DFT results

Calculations on Zr substituting for V in VNbCSn (P-3m1) (1 in 8) with r2SCAN+rVV10 yield a density of states within about 0.4 eV of the Fermi level of 0.559 states/eV per atom.
Calculations on RuCu4Au4 (I4/mmm, no. 139) with PET-OMat-S (machine-learned potential) (remark: doubtful: it relaxed to a cell whose proportions differ from the given one's by over 8%) yield a volume of 15 Å³ per atom.
With DFT-r2SCAN, we obtain for RuIrCu (P4/nmm, no. 129) a volume of 13 Å³ per atom.
Calculations on HoVO4 (holmium orthovanadate) (I4_1/a, no. 88) with DFT-r2SCAN yield a volume of 12 Å³ per atom. When HoVO4 (I41/amd) is measured, the volume is 13.30 Å³/atom (diffraction).
With AM05, we obtain for the (100) surface of PdAuAg4 (C2/m) (12.8 Å film) a density of states within about 0.2 eV of the Fermi level of 0.300 states/eV per atom.
With RS-DDH, we obtain for the neutral K self-interstitial (K(i)) in K2ZrF6 (potassium fluorozirconate) (C2/c, no. 15) (54 atoms per supercell) a calculated widest gap near the Fermi level of 6.857 eV, a net spin moment of the cell of 1 μB and a largest spin moment on one atom of 0.731 μB.
With DFT (LDA), we obtain for a neutral Cl vacancy in Rb5H3Cl2 (C2/m) (30-atom cell, from the pure elements) (remark: doubtful: it includes the strain energy of another functional's geometry) a formation energy of 4.7 eV.
With DFT-HSE06, we obtain for the (001) surface of WMo2O6 (P42/mnm) (4.0 Å film) a work function of 3.3 eV.
With r2SCAN+rVV10, we obtain for Nb2W2O11 (R-3m, no. 166) a calculated band gap of 2.8 eV.
With N12, we obtain for a (001) slab of Ca2AgGaN (P2_1/m, no. 11) (14.7 Å thick) a work function of 2.3 eV.
Calculations on a Ti atom occupying a vanadium lattice site (Ti(V)) in CaV2O6 (calcium metavanadate) (C2/m, no. 12) (site fraction 1/6) with DFT-HSE06 yield a calculated widest gap near the Fermi level of 2.736 eV, a calculated gap between filled and empty levels of 1.805 eV, a net spin moment of the cell of 1 μB and a largest spin moment on one atom of 0.540 μB.
Calculations on a (110) slab of CaMgLa2 (P4mm, no. 99) (13.0 Å thick) with BEEF-vdW yield a work function of 3.1 eV.
Calculations on a neutral Ta antisite on the Co site (Ta(Co)) in TaRuCoZn (F-43m, no. 216) (32-atom cell, μi = μi(pure element)) with OFR2 (remark: doubtful: it includes the strain energy of another functional's geometry) yield a formation energy of 2.0 eV.
With DFT-HSE06, we obtain for a (010) slab of YPdGa2 (Cmcm, no. 63) (10.0 Å thick) a work function of 3.3 eV.
Calculations on Cr substituting for V in Zr2VAuN (P4/mmm) (25% Cr) with DFT-r2SCAN (remark: doubtful) yield a lattice constant a of 4.474 Å, a lattice constant c of 3.990 Å and a change in volume per atom of 0.943 %.
Calculations on a P atom occupying a S lattice site (P(S)) (next to 3 Ba and 3 Pb) in BaPb2S3 (P-3m1, no. 164) (doped with 16.7% phosphorus) with r2SCAN+rVV10 (remark: doubtful: the moment doesn't fit the electron count, so bands are partly filled on this k-mesh) yield a calculated widest gap near the Fermi level of 0.947 eV and a calculated gap between filled and empty levels of 0.000 eV.
With rSCAN, we obtain for Ta2Mo4BC3 (Amm2, no. 38) a density of states within about 0.4 eV of the Fermi level of 0.515 states/eV per atom.
Calculations on a Br atom occupying a B lattice site (Br(B)) (site 2 of 3) in YB4 (yttrium tetraboride) (P4/mbm, no. 127) (site fraction 1/32) with DFT-r2SCAN yield a substitution energy of 6.7 eV.
With DFT-r2SCAN, we obtain for a (101) slab of NiAuIn4 (P4/mmm, no. 123) (3.7 Å thick) a work function of 4.0 eV.
Calculations on Ba3In2AsP3 (Cm, no. 8) with SevenNet-0 (machine-learned potential) yield a transverse speed of sound in a polycrystal of 1.433 km/s and an elastic Debye temperature of 152.2 K.
With MACE-MPA-0 (machine-learned potential), we obtain for Mg2Cd4S4TeSe (Cm, no. 8) a formation energy of -0.8 eV per atom.
Calculations on the (100) surface of NaLiZnO2 (C2/m) (21.1 Å film) with DFT (LDA) yield an ionization potential of 4.3 eV.
With PET-OMAD-S (machine-learned potential), we obtain for IrZnGa (P-62m, no. 189) a formation energy of -0.3 eV per atom.
Calculations on a (010) slab of Rh2B (Pnma, no. 62) (7.5 Å thick) with DFT-PBEsol yield a calculated band gap of 0.0 eV.